Calculated properties

orthorhombic MnZnO2 [Pmc2_1, orthorhombic] ((001) in-plane biaxial strain of -2%) was studied in DFT (PBE), where its largest single-site spin moment (m_max) equals 4.362 μ_B, its strain energy per atom equals 5.300 meV atom⁻¹ and its average in-plane stress (tensile positive) equals -3.115 GPa.
rhombohedral GaBP2 [R3m, rhombohedral] ((0001) in-plane biaxial strain of -1.5%) was studied in DFT (PBEsol), where its lowest q = 0 optical phonon frequency ν_opt (minus sign if imaginary) equals 122.4 1/cm.
Within PBE+D3(BJ), orthorhombic YTe3 (yttrium tritelluride) [Cmcm, orthorhombic] is found to have a cell parameter a of 4.290 angstrom, a unit-cell parameter b of 25.19 angstrom, a lattice parameter c of 4.261 angstrom, a ρ_calc of 6.804 g/cm^3, an avg. NN distance rNN of 3.091 angstrom and a distance from tellurium to the closest atom in its first coordination shell of 3.023 angstrom.
Within MACE-MPA-0 (machine-learned potential), monoclinic InAl3NAs3 [Cm, monoclinic] is found to have a ΔHf of -0.31 eV per atom.
Within r²SCAN+rVV10, TaNbO5 [Cmmm] is found to have a V/N of 18.7 Å³ per atom.
Experiment gives SiC (24-layer polytype, R3m) a volume of 10.37 Å³/atom (diffraction). SiC [Cm] was studied in GFN1-xTB (tight binding), where its V/N equals 11.9 Å³ per atom.
Within DFT (r2SCAN), orthorhombic Hf3TiN4 [Cmmm, orthorhombic] (ε_biax = +2% in the (100) plane, all other strains zero) is found to have a mean density of states in a window of roughly ±0.2 eV centred on EF of 0.367 states/eV per atom, a strain energy per atom of 17.15 meV atom⁻¹ and an average in-plane stress (tensile positive) of 12.24 GPa.
cubic CdZnIn4O8 [F-43m, cubic] was studied in DFT (LDA), where its CBM effective mass equals 0.16 m₀.
SnSi7 [R3] (on the lattice of GeSi7) was studied in CHGNet 0.3.0 (machine-learned potential), where its lowest q = 0 optical phonon frequency ν_opt (minus sign if imaginary) equals 79.98 1/cm.
Within LAK, HfZrSi2O8 [I-4m2] (+1.6% biaxial strain in the (001) plane) is found to have a calculated E_gap of 5.15 eV.
calcite-type GaBO3 [R-3c] (+3% biaxial strain in the (0001) plane, other dimensions held) was studied in DFT (PBE), where its average in-plane stress (tensile positive) equals 13.79 GPa.
GaIn2Sb2As [P3m1] was studied in MACE-MPA-0 (machine-learned potential), where its bulk modulus B0 equals 44 GPa.